First-principles data

formula  symmetry  system  method  remark  result  experiment
BaLaCrO$_{4}$  I4mm, no. 107  -  r²SCAN+U  -  per-axis rms displacement of Ba atoms from equilibrium at 298 K 0.068 Å; per-axis rms displacement of La atoms from equilibrium at 298 K 0.075 Å; per-axis rms displacement of Cr atoms from equilibrium at 298 K 0.057 Å; per-axis rms displacement of O atoms from equilibrium at 298 K 0.092 Å  -
CuInGeS$_{4}$  I$\bar{4}$, no. 82  at 600 K  r2SCAN  -  frequency at 50% cumulative lattice thermal conductivity for 100 nm grains 46 cm-1; frequency at 90% cumulative lattice thermal conductivity for 100 nm grains 67 cm-1  -
Cu$_{3}$ScS$_{3}$  R$\bar{3}$, no. 148  electrons in the conduction band  HSE06 with spin–orbit coupling  -  Seebeck coefficient (1e+18 cm⁻³ doping, 300 K) -615 μV/K; Seebeck coefficient (1e+19 cm⁻³ doping, 300 K) -418 μV/K; Seebeck coefficient (1e+20 cm⁻³ doping, 300 K) -226 μV/K; Seebeck coefficient (1e+21 cm⁻³ doping, 300 K) -73 μV/K  -
SrMn$_{2}$(P$_{2}$O$_{7}$)$_{2}$  P$\bar{1}$, no. 2  -  r²SCAN+U  -  first-neighbor distance r(P–O) 1.50 Å; first-neighbor distance r(Mn–O) 1.88 Å; first-neighbor distance r(Sr–O) 2.53 Å  -
orthorhombic Ga$_{2}$Se$_{3}$  -  -  r²SCAN and r²SCAN+rVV10  -  refractive index n$_{a}$ (E ∥ a) 2.648; refractive index for light polarized along the b axis 2.653; refractive index n$_{c}$ (E ∥ c) 2.618  Ga2Se3 (F-43m): refractive index 2.7 (Wemple-DiDomenico fit to the index from reflectance below the gap)
Cu2HgSiSe2S2  C2  at 300 K  r2SCAN  -  heat-carrier mean free path (median) 56 nm; median heat-carrier speed 2.0 km s⁻¹; median phonon scattering time for heat-carrying modes 30 ps  -
CaLa2S4  I-42d  -  r2SCAN  -  averaged Ca self-IFC 65 N/m; averaged La self-IFC 120 N/m; averaged S self-IFC 89 N/m  -
CdZn$_{4}$Te$_{4}$S  Imm2, no. 44  -  r2SCAN  -  powder d$_{eff}$ 36.7 pm/V; maximum SHG coefficient d for parallel pump and harmonic polarizations 52.4 pm/V; Miller δ 0.140 pm/V  -
AgVAsO$_{6}$  C2/c, no. 15  at 300 K  r2SCAN  -  median velocity of phonons carrying heat along the best-conducting direction 2.3 km s⁻¹; τ$_{median}$ of heat carriers along the axis of largest κ 11 ps  -
V$_{3}$O$_{5}$  P2/c, no. 13  -  r²SCAN+U  -  mean vibrational wavenumber of the V sublattice 299 cm-1; mean vibrational wavenumber of the O sublattice 445 cm-1  -
Ga$_{2}$GeO$_{4}$  Ama2, no. 40  electrons in the conduction band  r²SCAN with spin–orbit coupling  -  Seebeck coefficient (1e+18 cm⁻³ doping, 900 K) -806 μV/K; Seebeck coefficient (1e+19 cm⁻³ doping, 900 K) -608 μV/K; Seebeck coefficient (1e+20 cm⁻³ doping, 900 K) -410 μV/K; Seebeck coefficient (1e+21 cm⁻³ doping, 900 K) -220 μV/K  -
Ba$_{2}$PdH$_{4}$  Pnma, no. 62  -  r2SCAN  -  ε(0) 15  -
CuAl$_{2}$AsSe$_{2}$  I$\bar{4}$m2, no. 119  at 600 K  r2SCAN  -  phononic part of the thermal conductivity for heat flow along the crystallographic a axis 4.3 W/mK; κ$_{L}$ along b 4.3 W/mK; phonon thermal conductivity parallel to c 2.2 W/mK  -
SrBiO$_{3}$  R3, no. 146  -  r2SCAN  -  first-neighbor distance r(Bi–O) 2.13 Å; first-neighbor distance r(Sr–O) 2.40 Å  -
MnIn$_{2}$HfO$_{6}$  R3, no. 146  -  r²SCAN+U and HSE06  -  ε(0) 14  -
Nb$_{5}$Ni$_{4}$P$_{4}$  I4/m, no. 87  -  r2SCAN  -  electron–phonon mass-enhancement parameter λ 0.28; partial λ of the lowest three phonon branches relative to λ$_{tot}$ 11 %; superconducting critical temperature T$_{c}$ 0.00 K; T$_{c}$ (anisotropic) 0.00 K; electronic specific heat coefficient γ including electron-phonon enhancement 16 mJ/(K² mol of formula units); spin-summed density of states at the Fermi energy 0.41 per eV per atom  -
NaCaIrH$_{6}$  F$\bar{4}$3m, no. 216  at 300 K  r2SCAN  -  cutoff frequency for 50% of the phonon heat transport 62 cm-1; cutoff frequency for 90% of the phonon heat transport 151 cm-1  -
Sr$_{5}$Bi$_{3}$F  I4/mcm, no. 140  -  r²SCAN+rVV10  -  highest phonon frequency ω$_{max}$ 283 cm-1; frequency of the highest longitudinal optical (LO) mode at the Γ point 281 cm-1; ⟨ω$_{ph}$⟩ 105 cm-1; Debye temperature Θ$_{D}$ based on the mean phonon frequency ⟨ω⟩ 201 K; widest phononic band gap 49 cm-1; phonon zero-point energy E$_{ZP}$ 19.5 meV/atom  -
SrAg$_{2}$S$_{2}$  P$\bar{3}$m1, no. 164  -  r2SCAN  -  mean vibrational wavenumber of the Ag sublattice 65 cm-1; mean vibrational wavenumber of the Sr sublattice 118 cm-1; mean vibrational wavenumber of the S sublattice 210 cm-1  -
L12 TaIr3  Pm-3m  -  r2SCAN  -  first-neighbor distance r(Ta–Ir) 2.76 Å  -
Bi2MnCrO6  P1  -  r²SCAN+U  -  spontaneous polarization P$_{s}$ 87.1 μC/cm2; switching energy barrier ΔE (upper limit) 59.3 meV/atom  -
AgInHfS4  Imma  electrons  HSE06 with spin–orbit coupling  -  max. power factor/τ (T = 300 K) 4.2 ×10¹⁰ W/(m K² s); max. power factor/τ (T = 600 K) 14 ×10¹⁰ W/(m K² s); max. power factor/τ (T = 900 K) 25 ×10¹⁰ W/(m K² s)  -
MgIr$_{2}$O$_{6}$  P4$_{2}$/mnm, no. 136  -  r2SCAN  may be too low, without LO-TO splitting  highest phonon frequency ω$_{max}$ 747 cm-1  -
ordered Mg$_{0.8}$Hg$_{0.2}$S  R3m, no. 160  electrons in the conduction band  HSE06 with spin–orbit coupling  -  Seebeck coefficient (1e+18 cm⁻³ doping, 600 K) -428 μV/K; Seebeck coefficient (1e+19 cm⁻³ doping, 600 K) -236 μV/K; Seebeck coefficient (1e+20 cm⁻³ doping, 600 K) -76 μV/K  -